With PBEsol, we obtain for Si4TaTi3 [No. 47] (+3% uniaxial deformation along [100], cell otherwise fixed) a mean NN distance of 2.624 Å, a shortest Si–X distance (X in the first shell) of 2.607 Å and a first-shell Si bond distance (max.) of 2.889 Å. Calculations on Ga6Al2TeSe7 [P3m1] (+1% biaxial strain in the (10-10) plane) with SevenNet-l3i5+D3(BJ) (machine-learned potential) yield a cell volume per atom of 25.7 Å^3/atom. Calculations on KFe2BiAs [I4mm] with PBEsol yield a cell parameter a of 3.567 Å, a c-axis length of 16.76 Å, a mass per unit volume of 6.769 g/cm3, a mean NN distance of 2.606 Å, a shortest Fe–X distance (X in the first shell) of 2.370 Å and a first-shell Fe bond distance (max.) of 2.678 Å. With PBE+D3(BJ), we obtain for a 2D form of GeO4Sn (remark: without LO-TO splitting) a highest optical phonon frequency at Γ of 582 cm^-1. With revPBE, we obtain for AlNi [No. 38] (input structure: Amm2 (No. 38)) an E_f of -0.45 eV/atom. As measured, AlNi (Pm-3m) has a formation enthalpy of -120 kJ/mol (thermochemical measurement). Calculations on CN3Zr4 [No. 221] (under 7.5 GPa) with LDA yield a DOS within ~0.2 eV of EF of 0.281 states/eV per atom. Calculations on Ge3N4 [No. 159] (+2.4% strain applied along the [0001] axis) with LDA yield a hole effective mass mh* harmonically averaged over directions of 1.490 m_e. With MACE-MPA-0 (machine-learned potential), we obtain for H4SnZr [No. 166] a cell volume per atom of 9.7 Å^3/atom. Calculations on a 2D form of Bi2SeTe2 with HSEsol yield an E_vac − E_CBM of 4.54 eV. With GW (G0W0 from PBEsol), we obtain for cubic BaO3Ti [No. 221] (+1% strain applied along the [110] axis) a calculated minimum direct energy gap of 3.207 eV. Measurements on unstrained BaO3Ti (Pm-3m) find a band gap of 3.41 eV (thermal gap from high-temperature equilibrium conductivity (above 600 C), conductivity minimum vs PO2). With vdW-DF-cx, we obtain for MoS2Se2W [No. 6] (+1.5% (001) biaxial strain) a hole effective mass mh* harmonically averaged over directions of 0.681 m_e. With AM05, we obtain for HfN2Zr [No. 187] a cell volume per atom of 11.5 Å^3/atom. Calculations on Hf4PtZn [No. 12] with PBE yield a DOS within ~0.2 eV of EF of 0.642 states/eV per atom, an isotropic shear modulus μ (Hill approximation) of 56.10 GPa, a Hill-averaged Young's modulus of 147.0 GPa, a ν_VRH of 0.310, a polycrystalline longitudinal sound velocity of 3.861 km/s and an isotropic aggregate VS of 2.025 km/s. Calculations on CsKF2 [P4/mmm] with PBE yield a cell volume per atom of 25.3 Å^3/atom. With LDA, we obtain for Ni2PdSi4Ti [No. 6] (-1% (001) biaxial strain) a first-shell Ti bond distance (max.) of 2.924 Å and a perpendicular strain ε⊥ along the (001) normal of 1.234 %. Calculations on Ge7Si [P3m1] (-2.25% uniaxial strain along [11-20], other dimensions held) with r²SCAN (remark: without LO-TO splitting) yield a highest optical phonon frequency at Γ of 409 cm^-1. With revPBE+D3(BJ), we obtain for chalcopyrite CuGaSe2 (+0.5% strain applied along the [110] axis) a ΔE vs. the undeformed cell of 0.039 meV atom⁻¹ and a σ_uniaxial (tensile > 0) of 0.404 GPa. With PBEsol, we obtain for 4H-Ge [P63/mmc] (started as P63/mmc) an isotropic shear modulus μ (Hill approximation) of 44.12 GPa, a Hill-averaged Young's modulus of 108.0 GPa, an elastic stiffness c11 of 129.4 GPa, an elastic stiffness c12 of 35.65 GPa, an elastic stiffness c13 of 29.62 GPa and an elastic stiffness c44 of 37.71 GPa. When Ge (Fd-3m) is measured, the shear modulus is 54.5 GPa (isotropic aggregate from single-crystal elastic constants) and the Young's modulus is 131.7 GPa (298 K). Calculations on K2TaNbO6 [P4/mmm] (+3.6% shear strain between [100] and [001]) with HSE06@PBE yield a calculated E_gap of 3.46 eV. In experiments on unstrained KTa0.5Nb0.5O3 (alloy), the band gap is 3.6 eV. With r²SCAN, we obtain for BCoFe [No. 46] (remark: doubtful: it includes the strain energy of another functional's geometry) an E_f of -0.22 eV/atom. Calculations on TiV [No. 221] with MEAM (force field) (remark: without LO-TO splitting) yield a highest optical phonon frequency at Γ of 396 cm^-1. Calculations on AlGa2InO6 [No. 146] (+2.4% (0001) biaxial strain) with revTPSS yield a calculated minimum direct energy gap of 2.466 eV. With GFN1-xTB (tight binding), we obtain for Si7Sn [No. 6] (-0.5% (001) biaxial strain) a cell volume per atom of 22.9 Å^3/atom. With PBE+rVV10L, we obtain for CdZnTe2 [R3m] (-1% biaxial strain in the (0001) plane) a hole effective mass mh* harmonically averaged over directions of 0.147 m_e. With HSE06, we obtain for a 2D form of BrCuTe2 an E_vac − E_CBM of 3.99 eV. With PBE, we obtain for NNaSe2 [No. 44] an E_f of 0.19 eV/atom. Calculations on Pt3CoGeSi3 [Pm] (at 16 GPa) with PBEsol yield a cell volume per atom of 13.4 Å^3/atom. Calculations on Al2B4N5Sb [No. 38] with PET-MAD-S 1.6+D3(BJ) (machine-learned potential) yield an E_f of -0.19 eV/atom. Calculations on V2TaMoO8 [Cmmm] (-0.75% uniaxial strain along [100]) with PBE yield a total magnetic moment per atom of 0.40 μB/atom. Calculations on KPb2PBr2 [P-6m2] (at 2 GPa) with PBEsol yield a cell volume per atom of 28.6 Å^3/atom. With r²SCAN, we obtain for Ag3AlCu3Sn [No. 6] (+2.4% (001) biaxial strain) a cell volume per atom of 15.8 Å^3/atom. With PBEsol, we obtain for Fe7Pt [No. 65] an E_f of -0.01 eV/atom.